NaCuC2 (P4/mmm): theory against experiment

Lattice constant c: experiment: 4.96 Å (X-ray powder diffraction) | calculated: HSE06 4.959 Å; r2SCAN 4.913 Å
Lattice constant a: experiment: 3.766 Å (X-ray powder diffraction) | calculated: HSE06 3.785 Å; r2SCAN 3.725 Å